DFT results

* Zr2Sn3S4Se6 (P3m1, trigonal): r²SCAN+D3(BJ) (remark: doubtful) cell parameter along the c axis 30.40 Å
* tetragonal barium molybdate(VI), -1.5% uniaxial strain along [100]: hybrid DFT (HSE06) cell parameter along the c axis 12.83 Å, calculated density 4.906 g/cm³, mean nearest-neighbour (NN) spacing 1.926 Å, distance from barium to the closest atom in its first coordination shell 2.753 Å, maximum first-shell Ba–neighbour separation r_max 2.792 Å, average Poisson strain 0.561 % [measured: unstrained BaMoO4 (scheelite, I41/a): density 4.975 g/cm³; unstrained BaMoO4 (tetragonal, I41/a): a = 5.572, c = 12.8 Å (ball-milled 5 h at 500 rpm, 24 nm crystallites, powder XRD)]
* CaLa2Ag6 (P6/mmm), -0.8% uniaxial strain along [11-20]: DFT (r2SCAN) cell parameter along the c axis 3.739 Å, calculated density 7.282 g/cm³, mean nearest-neighbour (NN) spacing 2.922 Å, distance from calcium to the closest atom in its first coordination shell 3.291 Å, maximum first-shell Ca–neighbour separation r_max 3.739 Å, average Poisson strain 0.381 %
* Mg3Hg3Se4Te2 (P3m1, trigonal): DFT (PBEsol) (remark: doubtful) cell parameter along the c axis 21.30 Å
* LuMn2Sn2 (I4/mmm), -3% biaxial strain in the (100) plane: DFT (PBEsol) (remark: not the ground state) cell parameter along the c axis 11.30 Å, calculated density 8.765 g/cm³, mean nearest-neighbour (NN) spacing 2.699 Å, distance from tin to the closest atom in its first coordination shell 2.559 Å, maximum first-shell Sn–neighbour separation r_max 2.702 Å, relative change in the (100) interplanar spacing 4.255 %
* LaFeSi (P4/nmm), +1.5% biaxial strain in the (100) plane: DFT (r2SCAN) cell parameter along the c axis 7.345 Å, calculated density 6.004 g/cm³, mean nearest-neighbour (NN) spacing 2.530 Å, distance from silicon to the closest atom in its first coordination shell 2.304 Å, maximum first-shell Si–neighbour separation r_max 2.329 Å, relative change in the (100) interplanar spacing -0.740 % [measured: unstrained LaFeSi (tetragonal layered 111-type, P4/nmm): a = 4.11, c = 7.16 Å (powder X-ray diffraction)]
* KGaGeO4 (I-4, tetragonal), -1% uniaxial strain along [110]: DFT (r2SCAN) cell parameter along the c axis 22.76 Å, calculated density 3.550 g/cm³, mean nearest-neighbour (NN) spacing 1.881 Å, distance from germanium to the closest atom in its first coordination shell 1.720 Å, maximum first-shell Ge–neighbour separation r_max 1.804 Å, average Poisson strain 0.366 %
* PbBi2HfO6 (R3, rhombohedral): DFT (r2SCAN) (remark: doubtful: two programs disagree under PBEsol) cell parameter along the c axis 14.92 Å